- lithium uranium oxide (Li₄UO₅) in I4/m, tetragonal: HSE06 computed lowest direct bandgap 4.10 eV
- beta-Y₂Si₂O₇: HSE06 computed lowest direct bandgap 6.59 eV, computed SOC-corrected band gap 6.59 eV
- 3R-MoS₂: HSE06 computed lowest direct bandgap 2.14 eV
- ZrO(OH)₂ in P2₁/c, monoclinic: HSE06 computed lowest direct bandgap 6.08 eV
- ZnIn2Se4 in Fd-3m: HSE06 computed lowest direct bandgap 1.32 eV, computed SOC-corrected band gap 1.11 eV; vs measured: ZnIn2Se4 (phase not stated): smallest direct gap 2.0 eV; ZnIn2Se4 (thiogallate, I-4): band gap 1.74 eV (300 K, indirect, optical)
- copper magnesium hafnium oxide (Cu₂MgHfO₄) in P2/m, monoclinic: HSE06 computed lowest direct bandgap 3.40 eV, computed SOC-corrected band gap 3.39 eV
- HfCl2 in R3m: HSE06 computed lowest direct bandgap 2.33 eV
- magnesium aluminum tin nitride (MgAlSnN₃) in Cc, monoclinic: HSE06 computed lowest direct bandgap 3.13 eV, mass density 4.67 g/cm^3
- Mg4ZnO5 in C2/m: HSE06 computed lowest direct bandgap 5.80 eV
- wurtzite InAs in P6₃mc, hexagonal: HSE06 computed lowest direct bandgap 0.47 eV, computed SOC-corrected band gap 0.35 eV; vs measured: InAs (wurtzite, P63mc): band gap 0.48 eV (nanostructure, 10 K, polarized photocurrent spectroscopy), band gap 0.44 eV (nanostructure, 300 K, polarized photocurrent spectroscopy)
- KThAsSe in R3m, rhombohedral: HSE06 computed lowest direct bandgap 2.38 eV, computed SOC-corrected band gap 2.19 eV
- cesium silver antimonide (Cs₃Ag₃Sb₂) in R3̄m, rhombohedral: HSE06 computed lowest direct bandgap 1.97 eV